DFT results

r2SCAN+D3(BJ) run on Si3CN4 (Pm) finished: mean electronic relative permittivity = 5.178, long-wavelength refractive index (mean over directions) = 2.275
LDA run on NbAl3 (R-3m) finished: volume = 15.2 Å³/atom
r2SCAN run on orthorhombic iron diselenide (remark: without LO-TO splitting) finished: highest zone-center phonon = 318 cm-1
BEEF-vdW run on potassium bismuth disulfide (KBiS2) (P-3m1) finished: volume = 28.7 Å³/atom [lab value: KBiS2 (R-3m): volume = 27.18 Å³/atom (293 K, diffraction)]
r2SCAN+D4 run on zinc-blende cadmium monosulfide (F-43m), +1.6% uniaxial strain along [111] finished: mean electronic relative permittivity = 5.508, long-wavelength refractive index (mean over directions) = 2.347 [lab value: unstrained CdS (hawleyite, F-43m): refractive index = 2.5 (at 589 nm); unstrained CdS (zincblende, F-43m): electronic permittivity = 5.27]
BEEF-vdW run on BaTeSe2 (P4mm), -2% biaxial strain in the (001) plane finished: volume = 31.7 Å³/atom
HSE06 run on CaLaPdZn2 (Imm2), +2.4% biaxial strain in the (100) plane, other dimensions held finished: calculated band gap = 0.00 eV
LDA run on HfRu2In (Fm-3m) finished: density of states within about 0.2 eV of the Fermi level = 1.050 states/eV per atom, mean Fermi velocity = 2.912 10⁵ m/s, shear modulus (Hill average) = 86.83 GPa, Young's modulus (Hill average) = 230.2 GPa, elastic constant C11 = 308.4 GPa, elastic constant C12 = 175.3 GPa
HSE06 run on Rh2O3(II)-type diindium trioxide, +3% biaxial strain in the (001) plane finished: calculated band gap = 2.15 eV [lab value: unstrained In2O3 (Ia-3): band gap = 2.8 eV (indirect)]
PBEsol run on Mg2Y2LuIn (P-3m1), +1.5% biaxial strain in the (0001) plane finished: density of states within about 0.2 eV of the Fermi level = 0.840 states/eV per atom, energy relative to the unstrained cell = 4.855 meV/atom, mean in-plane stress, positive in tension = 1.973 GPa
r2SCAN run on NaLaTe2 (R-3m) finished: electron effective mass = 0.52 m_e
PBEsol run on TaMo7 (P4/mmm) finished: volume = 15.6 Å³/atom
HSE06 run on CdB2ZrS3O3 (P1) finished: formation energy = -1.71 eV/atom
r2SCAN run on La2Ir2Ni (Immm), +1.5% biaxial strain in the (001) plane finished: lowest optical phonon at the zone centre (negative if imaginary) = 62.76 cm⁻¹
r2SCAN run on Y2AgSn (P4/mmm) finished: volume = 25.3 Å³/atom
HSE06 run on Cu2CdGeSTe3 (Cm) (remark: doubtful) finished: electron effective mass = 0.11 m_e